First-principles data

DFT (LDA) predicts that BaNb$_3$O$_8$ [C2/m] (remark: doubtful: it includes the strain energy of another functional's geometry) has an enthalpy of formation of -3.0 eV atom⁻¹. DFT-HSE06 gives SnHg$_3$S$_4$ [P-43m] a cell volume per atom of 28 Å^3/atom. r2SCAN-L predicts that Sc5GaTe4 [I4/m] (at 1 GPa) has a DOS near E$_F$ (about ±0.2 eV) of 0.526 states/eV per atom. rVV10 gives C$_{10}$Cl$_4$N$_4$S$_4$ [P2$_1$/c] a VRH shear modulus G of 5.58 GPa, an E$_{VRH}$ of 14.79 GPa and a ν (Hill average) of 0.327. DFT-r2SCAN predicts that Cs$_6$TaNbSe$_8$ [P-43m] has a cell volume per atom of 42 Å^3/atom. DFT-r2SCAN gives a sheet of In3GaTe4 (-0.75% uniaxial strain along a shortest lattice vector) a harmonic average of the effective mass of holes over crystal directions of 2.780 mₑ, a strain energy per atom of 0.365 meV/atom and a uniaxial stress (tension positive) of -0.374 N/m. DFT-r2SCAN predicts that beta-NbPt$_3$ has a cell volume per atom of 16 Å^3/atom. Measurements on it find a volume of 15.35 Å³/atom (diffraction). r2SCAN+D3(BJ) predicts that C2H7ClN4O5 [P21/c] has a longest H bond length in the first coordination shell of 1.022 angstrom. r2SCAN+D3(BJ) gives C4H12AgN2O6 [#15] a theoretical bandgap energy of 0.0 eV. DFT-r2SCAN predicts that Fe14CoGa [Cmmm] has a DOS near E$_F$ (about ±0.4 eV) of 0.512 states/eV per atom, a spin polarisation of the electronic states near the Fermi level of -36.26 % and a maximum site-projected spin moment of 2.622 μ_B. PET-OMat-S (machine-learned potential) predicts that Cs$_4$RbKAs$_2$ [P-62m] has an enthalpy of formation of -0.3 eV atom⁻¹. HISS gives TaNb$_2$MoCo$_8$ [P3m1] (remark: doubtful: the cell isn't fully relaxed) a DOS near E$_F$ (about ±0.4 eV) of 0.405 states/eV per atom, a spin polarisation of the electronic states near the Fermi level of -0.10 % and a maximum site-projected spin moment of 2.179 μ_B. DFT-PBEsol predicts that HfAg$_3$ [P4/nmm] has a cell volume per atom of 18 Å^3/atom. TASK gives GeBi$_2$Te$_4$ [R-3m] (+2% (10-10) biaxial strain) a theoretical bandgap energy of 1.2 eV. When unstrained GeBi2Te4 (R-3m) is measured, the band gap is 0.18 eV. DFT-PBEsol predicts that SrCaSnPbTe4 [P2/m] (+1% uniaxial strain along [010]) has a theoretical direct gap E$_g$,dir of 1.122 eV. DFT-r2SCAN predicts that nickel orthosilicate [Fd-3m] (under uniaxial strain of -1% in the [111] direction) has an average electron effective mass of 1.54 mₑ. HISS predicts that Ni7Ge [P-6m2] (+1.2% biaxial strain in the (0001) plane) (remark: doubtful: the cell isn't fully relaxed) has a DOS near E$_F$ (about ±0.2 eV) of 0.211 states/eV per atom, a spin polarisation of the electronic states near the Fermi level of -1.28 %, a maximum site-projected spin moment of 0.846 μ_B, a strain energy per atom of -78.31 meV/atom and an average in-plane stress (tensile positive) of 4.585 GPa. SevenNet-0+D3(BJ) (machine-learned potential) predicts that LaFCl$_2$ [R3m] has an enthalpy of formation of -3.1 eV atom⁻¹. MEAM (force field) predicts that Co$_4$Pd [I4/mmm] (-1.5% (100) biaxial strain) has a strain energy per atom of 6.540 meV/atom and an average in-plane stress (tensile positive) of -5.962 GPa. EAM (force field) gives CuCo2Al3 [I4/mmm] (+4.5% shear strain between [100] and [001]) a strain energy per atom of 5.507 meV/atom and a shear component of the stress tensor of 2.973 GPa. LAK gives Al3BAs3Sb [Amm2] (remark: doubtful) an average electron effective mass of 0.22 mₑ. DFT-HSE06 predicts that Ti$_2$TaMoNi$_2$ [P4mm] has an enthalpy of formation of -0.2 eV atom⁻¹. DFT-PBEsol gives Sc2CoGaGe [C2/m] an enthalpy of formation of -0.7 eV atom⁻¹. rVV10 gives InScBrI$_3$ [P1] (remark: doubtful: it relaxed to a cell whose proportions differ from the given one's by over 8%) an average electron effective mass of 3.19 mₑ. HISS gives LuAgP$_2$ [P4/nmm] a cell volume per atom of 18 Å^3/atom. MACE-MPA-0 (machine-learned potential) gives rocksalt hafnium nitride (ε = +2.4% along [111], all other strain components zero) a strain energy per atom of 8.150 meV/atom and a uniaxial stress (tension positive) of 8.959 GPa. BEEF-vdW predicts that NaSnH [P2$_1$/m] has a cell volume per atom of 23 Å^3/atom. DFT (LDA) predicts that MnIn$_2$AlO$_6$ [R3] has a DOS near E$_F$ (about ±0.2 eV) of 0.392 states/eV per atom, a spin polarisation of the electronic states near the Fermi level of 99.98 % and a maximum site-projected spin moment of 3.552 μ_B. DFT-PBEsol gives Cd$_2$CoC$_{10}$N$_4$O$_8$H$_{14}$Cl$_4$ [P-1] (remark: doubtful) a bulk modulus B of 18 GPa. HSE03 predicts that CaAs [P-62m] has a theoretical bandgap energy of 0.2 eV. DFT-HSE06 gives La$_{10}$Ag$_8$ZnPt [I4/mmm] a theoretical bandgap energy of 0.0 eV. MACE-MPA-0 (machine-learned potential) gives VCu$_3$ [Pm-3m] (remark: without LO-TO splitting) a highest phonon wavenumber at q = 0 (without LO–TO splitting) of 208 cm^-1.